Computed values

| crystal | symmetry | case | expt. | theory | remark | computed E_g [eV] |
|---|---|---|---|---|---|---|
| barium hexafluorostannate | R3̄m | - | - | revTPSS | - | 5.50 |
| ScTlSnBr6 | P312 | -0.75% uniaxial strain along [1-100] | - | HSE06 hybrid DFT | - | 3.50 |
| ZrHf₂NbN₄ | P4/mmm | - | - | HSE06 hybrid DFT | - | 0.00 |
| SiTeS | Ima2 | - | - | HSE06+D3 | - | 2.11 |
| Mg₂Zn₅STe₆ | R3m | lattice fixed to that of Cd₂Zn₅STe₆ | - | LC-ωPBE+SOC | - | 5.75 |
| CdHg₂S₃ | Imm2 | lattice fixed to that of MgHg₂S₃ | - | r2SCAN meta-GGA | - | 0.41 |
| ZrNbGe2Sb2 | P4mm | -3% biaxial strain in the (001) plane | - | r2SCAN meta-GGA | - | 0.00 |
| Bi2Te3-type In2Te3 | R-3m | - | In2Te3 (α, cubic, F-43m): band gap 1.02 eV | LDA+SOC | - | 0.00 |
| NaBaScWO₆ | F4̄3m | - | - | HSE06 hybrid DFT | - | 3.75 |
| SiGe5N8 | Cc | - | - | HSE06 hybrid DFT | - | 4.32 |
| Ba₂ZrSnO₆ | Fm3̄m | - | BaZr0.5Sn0.5O3 (alloy, Pm-3m): band gap 4.2 eV (UV-vis diffuse reflectance at room temperature) | evGW0@r2SCAN | - | 6.52 |
| Cu3N | Pm-3m | +3% uniaxial strain along [111], other dimensions held | unstrained Cu3N (Pm-3m): band gap 1.75 eV | CAM-B3LYP | - | 3.76 |
| HfCuNi | I4mm | - | - | r2SCAN+rVV10 | - | 0.00 |
| HfAgGa | P6̄m2 | - | - | HSE06 hybrid DFT | - | 0.00 |
| RbBrCl₂ | R3̄m | lattice fixed to that of CsBrCl₂ | - | LDA (VWN) | - | 2.19 |
| Cd₂Zn₂S₃Te | P3m1 | lattice fixed to that of Mg₂Zn₂S₃Te | - | PBEsol+U | - | 0.00 |
| RbGeSbBr6 | P312 | +2% uniaxial strain along [0001], other dimensions held | - | DD-PBE0 | - | 4.22 |
| Ba2SnS3 | C2/c | - | - | DFT (PBEsol) | - | 1.63 |
| Cs₂Na₂SeTe | P4mm | - | - | LMBJ | - | 3.70 |
| ScZn3 | P63/mmc | - | - | TPSS | - | 0.00 |
| Ti₂Pt₂Ni₂InAl | P4̄m2 | uniaxial [001] strain of +1%, laterally clamped | - | r2SCAN meta-GGA | - | 0.00 |
| MnRuPtAl | F4̄3m | - | - | r2SCAN meta-GGA | - | 0.00 |
| YCo | Cmcm | lattice fixed to that of YGe | - | mBEEF | - | 0.00 |
| SrCu₃O₄ | Cmmm | - | - | HSE06 hybrid DFT | doubtful | 2.65 |
| Li2MnSnSe4 | I-4 | -3% biaxial strain in the (001) plane | unstrained Li2MnSnSe4 (orthorhombic): band gap 2.03 eV | BLYP | - | 1.13 |
| Ga₂AlAs₃ | C222 | - | - | DFT (PBEsol) | - | 0.85 |
| rhombohedral Al4C3 | R-3m | +2% uniaxial strain along [11-20] | unstrained Al4C3 (R-3m): band gap 2.0 eV (approximate value) | evGW0@r2SCAN | - | 1.89 |
| high-temperature tetragonal niobyl phosphate | - | - | - | RS-DDH | - | 5.75 |
| MgTl2SiTe4 | I-42m | - | - | AM05 | - | 0.55 |
| orthorhombic MgSiN2 | Pna21 | +2.4% uniaxial strain along [100], other dimensions held | unstrained MgSiN2 (wurtzite-type superstructure, orthorhombic, Pna21): band gap 5.6 eV (powder, X-ray absorption and emission spectroscopy) | r2SCAN+D3(BJ) | - | 4.50 |
| Sn5S2Se2Te | R3m | - | - | PBEsol+SOC | doubtful: the gap is so narrow that the bands may be crossed or inverted | 0.10 |
| WRu | P4₂/mmc | - | WRu (phase not stated): band gap 0 eV (a metal, no gap) | DFT (PBEsol) | - | 0.00 |